Simulation summary

Measurements on CsAu (Pm-3m) find a band gap of 2.5 eV. With hybrid DFT (HSE06), we obtain for CsAu in Pm-3m a calculated least direct gap of 1.63 eV and a calculated band gap with spin-orbit coupling of 1.05 eV.

Calculations on Zr3Ni4Sb4 in I-42m with DFT (r2SCAN) yield an energy of formation of -0.73 eV/atom.

Calculations on orthorhombic cesium thallium vanadium oxide (CsTl₂VO₄) in Imm2 with r²SCAN+rVV10 yield a bulk modulus of 29 GPa.

With DFT (r2SCAN), we obtain for orthorhombic calcium carbide (Ca₂C₃) in Pnnm an energy of formation of -0.25 eV/atom.